Within r²SCAN+rVV10, LaScSb (space group P4/nmm, #129) is found to have a total magnetic moment per atom of 0.0 μB/atom. ZrP₂S₇ (space group Fddd, #70) was studied in r²SCAN+rVV10, where its volume per atom equals 24 Å^3/atom. Within r²SCAN+rVV10, Cd₃Br₂ (space group P-3m1, #164) is found to have a volume per atom of 31 Å^3/atom. Si: silicon with 2 Pd and 1 H added, in charge state −1, structure 30e00f was studied in our DFT code (PBEsol), where its ΔE vs. initial structure equals 0.19 eV. Within band alignment in G0W0 (on r²SCAN's bands), the (100) surface of CsLiO (space group Cmce) is found to have an ionization energy (G0W0) of 2.98 eV and an electron affinity from one-shot GW of -1.31 eV. Within HSE, cesium hexafluoroantimonate (space group R-3, #148) is found to have a theoretical band gap Eg of 7.8 eV. H in an interstitial position in Y₂MgCu₂ (space group P4/mbm, #127) was studied in r²SCAN, where its E_bind (single H interstitial) equals 0.71 eV, its ΔV_rel(H_i) equals 1.9 Å³ and its change in the cell's net magnetic moment due to a single hydrogen interstitial equals -1 μ_B. Within r²SCAN, SmRh₃B₂ (space group P6/mmm, #191) is found to have a heat of formation of -0.8 eV per atom. Na₂SrMgV₂O₈ (space group P-3m1, #164) was studied in r²SCAN, where its heat of formation equals -2.8 eV per atom. Within r²SCAN, HfPt₂ (space group Pnma, #62) is found to have a volumetric mass density of 18.69 g/cc, an energy above the convex hull of competing phases of 38 meV per atom, an energy of cohesion of 7.05 eV per atom and a density of states at the Fermi energy of 0.24 per eV per atom. Within VASP (mBJ), 10 µm of 3C-BP, doped to 4e16 cm⁻³ is found to have a breakdown voltage of 90.2 V. YCoSi (space group Pnma, #62) was studied in r²SCAN+rVV10, where its volumetric mass density equals 5.86 g/cc, its energy above the convex hull of competing phases equals 39 meV per atom, its energy of cohesion equals 5.39 eV per atom and its density of states at the Fermi energy equals 0.69 per eV per atom. In the lab, Pb2MgWO6 (Pnma) shows a volume of 12.88 Å³/atom (diffraction). cubic double perovskite lead magnesium tungstate was studied in r²SCAN, where its volume per atom equals 13 Å^3/atom. BaAlGe(10-12) surface (space group P-6m2, #187) was studied in r²SCAN+rVV10, where its surface energy γ equals 0.9 J m⁻². Within r²SCAN+rVV10, Th₂COSe (space group P6₃mc, #186) is found to have a volume per atom of 21 Å^3/atom. Within r²SCAN, LaPdGe₂ (space group Cmcm, #63) is found to have a total magnetic moment per atom of 0.0 μB/atom. Cu2GaAlSe4 (space group I-4) was studied in r²SCAN+rVV10, where its volume per atom equals 21 Å^3/atom. Within r²SCAN, with faces that PET-OMat relaxed and DFT didn't, RbBiCo₂O₆ (space group R-3, #148) is found to have an E_form (5 nm NP, MLFF-only slab relaxation) of -1.251 eV per atom. GaN: GaN with 3 N removed, in charge state +2, structure 29d773 was studied in our DFT code (PBEsol), where its ΔE vs. initial structure equals -0.37 eV. CoNiSi₄ (space group P4/mmm, #123) (non-spin-polarized) was studied in r²SCAN, where its volumetric mass density equals 5.04 g/cc, its energy of cohesion equals 5.10 eV per atom and its density of states at the Fermi energy equals 0.17 per eV per atom. Nd2O2(CN2) (space group P-3m1) was studied in r²SCAN, where its volumetric mass density equals 5.45 g/cc and its energy above the convex hull of competing phases equals -70 meV per atom. ZrMnAs (space group P-62m, #189) was studied in r²SCAN, where its heat of formation equals -0.9 eV per atom. Within r²SCAN, InHf₂TaO₈ (space group C2/c, #15) is found to have a heat of formation of -3.2 eV per atom. SiC: 4H-SiC with 3 C and 1 H added, and 1 Si removed, in charge state +1, structure 81eb8e was studied in our DFT code (PBEsol), where its ΔE vs. initial structure equals -0.09 eV.